## intermetallic FeRh (space group Pmma)
PBEsol results
remark: not the ground state
volume: 12.1 Å³ per atom
lab value: FeRh (Pm-3m): volume 13.41 Å³/atom (diffraction)

## ordered LuSi$_{0.5}$Ge$_{0.5}$S (space group P-4m2)
HSE06 results
calculated band gap: 0.00 eV

## CsCl-type CoHf
PBEsol results
magnetic moment: 0.22 μB per atom

## rubidium sodium hydride (RbNa$_{2}$H$_{3}$) (space group Immm), with the lattice vectors of CsNa$_{2}$H$_{3}$
r2SCAN results
static dielectric constant: 11.2

## ZnGa$_{2}$Te$_{2}$Se$_{2}$ (space group C2)
PBEsol results
hole mass (harmonic mean over directions): 0.193 m_e
highest zone-centre vibration of the computed cell: 233.1 cm⁻¹
shear modulus (Hill average): 22.87 GPa
Young's modulus (Hill average): 57.28 GPa
Poisson's ratio (Hill average): 0.252
longitudinal speed of sound in a polycrystal: 3.544 km/s

## intermetallic TiPtZn (space group Cmcm), with the lattice vectors of HfPtZn
PBEsol results
electron-phonon coupling constant λ: 0.827
electrons' mean free path at 300 K: 2.637 nm

## intermetallic Co$_{2}$AgGa$_{2}$ (space group P-3m1)
PBEsol results
volume: 14.1 Å³ per atom

## ordered Cd$_{0.25}$Hg$_{0.75}$Te$_{0.75}$Se$_{0.25}$ (space group Cm)
LDA results
formation energy: -0.22 eV per atom

## rubidium cesium technetium oxide (Rb$_{2}$CsTcO$_{4}$) (space group I-4)
r2SCAN+D3(BJ) results
volume: 21.9 Å³ per atom

## AgCu$_{2}$SiS$_{4}$ (space group I-42m)
PBEsol results
elastic constant C33: 102.9 GPa
elastic constant C44: 32.95 GPa
Poisson's ratio (Hill average): 0.372
longitudinal speed of sound in a polycrystal: 5.180 km/s
transverse speed of sound in a polycrystal: 2.336 km/s
elastic Debye temperature: 298.3 K

## ordered Cd$_{0.75}$Mg$_{0.25}$S$_{0.25}$Te$_{0.75}$ (space group R3m)
PBEsol results
elastic constant C13: 29.81 GPa
elastic constant C33: 70.61 GPa
elastic constant C44: 11.23 GPa
Poisson's ratio (Hill average): 0.356
longitudinal speed of sound in a polycrystal: 3.444 km/s
transverse speed of sound in a polycrystal: 1.628 km/s

## intermetallic Nb$_{6}$Cu$_{3}$Ag (space group Amm2), ε$_{biax}$ = -2.25% in the (010) plane, all other strains zero
PBEsol results
remark: doubtful: two programs disagree under PBEsol
energy relative to the unstrained cell: 21.30 meV/atom

## wurtzite ZnO (space group P63mc)
TASK results
calculated band gap: 2.13 eV
lab value: band gap 3.44 eV (0 K)

## K2SrMgBi2 (space group P-4m2)
PBEsol results
shear modulus (Hill average): 9.82 GPa
Young's modulus (Hill average): 25.02 GPa
elastic constant C11: 35.60 GPa
elastic constant C12: 9.25 GPa
elastic constant C13: 11.37 GPa

## hafnium tin oxide (HfSnO$_{4}$) (space group Cmmm), -3% equibiaxial strain in (001)
DD-r2SCANH results
calculated band gap: 5.31 eV

## CsAgCdO2 (space group C2/m)
r2SCAN+D3(BJ)-ATM results
remark: doubtful
hole mass (harmonic mean over directions): 1.555 m_e

## ordered BeSiP$_{0.5}$Sb$_{1.5}$ (space group C2)
PBEsol results
transverse speed of sound in a polycrystal: 3.240 km/s
elastic Debye temperature: 381.3 K

## CaMg3Se4 (space group Cm)
MACE-MPA-0 (machine-learned potential) results
volume: 29.2 Å³ per atom

## In$_{2}$GaNAs$_{2}$ (space group P3m1)
HSE06 results
lowest optical phonon at the zone centre (negative if imaginary): 40.49 cm⁻¹

## intermetallic PdPtIn$_{2}$ (space group Fm-3m)
MACE-MPA-0 (machine-learned potential) results
shear modulus (Hill average): 16.35 GPa
Young's modulus (Hill average): 46.93 GPa
elastic constant C11: 124.0 GPa
elastic constant C12: 117.8 GPa
elastic constant C44: 40.72 GPa
Poisson's ratio (Hill average): 0.435

## BaSrScAsO$_{6}$ (space group F-43m)
PBEsol results
bulk modulus: 163 GPa

## strontium tantalum oxide (SrTa$_{2}$O$_{6}$) (space group P4/mmm)
SOGGA results
lowest optical phonon at the zone centre (negative if imaginary): 68.04 cm⁻¹

## Na$_{2}$SrSbF (space group P4/mmm)
AK13 results
electron effective mass: 0.32 electron masses

## iridium silicide (IrSi) (space group P4/nmm)
RPA@r2SCAN results
formation energy: -0.41 eV per atom
lab value: IrSi (Pnma): formation enthalpy -134 kJ/mol (298 K)

## NiAs-type SnCu (space group P6$_{3}$/mmc), -1% equibiaxial strain in (0001)
LDA results
density of states within about 0.2 eV of the Fermi level: 0.332 states/eV per atom
mean Fermi velocity: 11.55 10⁵ m/s

## CsK2RbAu2P2 (space group Pm)
r2SCAN results
mean distance from Cs to its 15 nearest neighbours: 3.783 Å
mean distance from K to its 15 nearest neighbours: 3.789 Å

## ordered Zn$_{0.4}$Cd$_{0.6}$Se$_{0.2}$S$_{0.8}$ (space group Cm)
LDA results
calculated smallest direct gap: 1.113 eV

## ordered Cd$_{0.5}$Hg$_{0.25}$Zn$_{0.25}$Te$_{0.75}$S$_{0.25}$ (space group Pmm2)
r2SCAN+D3(BJ)+SOC results
electron effective mass: 0.07 electron masses

## FrRb2Ag3As2 (space group R-3m), on the lattice of FrRb2Ag3Sb2
HSE06 results
mean distance to the nearest neighbour: 3.087 Å
mean distance from the As site to its 3 nearest neighbours: 2.573 Å

## beryllium cadmium selenide (BeCdSe$_{2}$) (space group I-42d)
DD-RSH-CAM results
calculated smallest direct gap: 3.211 eV

## ordered Ta$_{0.25}$Nb$_{0.75}$W$_{0.5}$Mo$_{0.5}$ (space group I4mm)
HSE06 results
longitudinal speed of sound in a polycrystal: 5.126 km/s
transverse speed of sound in a polycrystal: 2.282 km/s
elastic Debye temperature: 300.8 K

## Sc2AlSi2 (space group Immm)
PBEsol results
remark: without LO-TO splitting
highest zone-center phonon: 433 cm⁻¹